crystal	symmetry	case	observed	functional	remark	result
monoclinic Mn13Co2	C2/m, monoclinic	-	-	DFT (PBEsol)	doubtful	net spin moment 0.15 Bohr magnetons per atom
scheelite-type CaMoO4	I4_1/a, tetragonal	+4.5% shear strain between [110] and [001]	unstrained CaMoO4 (I41/a): band gap = 3.87 eV (powder, optical band gap)	rSCAN	-	calculated energy band gap 3.85 eV
monoclinic Mn2FePtNi8	Cm, monoclinic	-	-	HSE06 hybrid DFT	-	density of states within about 0.4 eV of the Fermi energy 0.195 states/eV per atom; spin polarization near the Fermi level 8.80 %; maximum atom-resolved spin moment 3.916 μ_B
rhombohedral Mg2CdSn2S5	R3m, rhombohedral	-	-	HSE06 hybrid DFT	-	calculated energy band gap 0.82 eV
Y4N3	R-3m	at 4 GPa	-	r2SCAN meta-GGA	-	V/N 16.8 Å³ per atom
CrNi6Sb	P4/mmm	+1.6% uniaxial strain along [110]	-	DFT (PBEsol)	-	average strain perpendicular to the loading direction -0.496 %
tetragonal LaScOS2	P4/nmm, tetragonal	-	-	TASK	-	electron band mass 0.56 m0
tetragonal PdNiGe	P4/nmm, tetragonal	-	-	DFT-LDA	-	V/N 13.0 Å³ per atom
rhombohedral IrCo3Ni3	R3m, rhombohedral	-	-	BEEF-vdW	doubtful: it includes the strain energy of another functional's geometry	formation energy per atom 0.06 eV atom⁻¹
rhombohedral Cd7S3Te4	R3m, rhombohedral	-	-	HSE06 hybrid DFT	-	calculated smallest valence-to-conduction band gap at the same k-point 0.876 eV
rhombohedral Sb2Te3	R-3c, rhombohedral	+2% uniaxial strain along [1-100]	-	TM	-	E(ε) − E(0) -2.261 meV atom⁻¹; applied uniaxial stress (σ > 0 for tension) -0.035 GPa
monoclinic NaAl2S3I	Cm, monoclinic	on the lattice of AgAl2S3I	-	HSE06 hybrid DFT	-	calculated smallest valence-to-conduction band gap at the same k-point 3.272 eV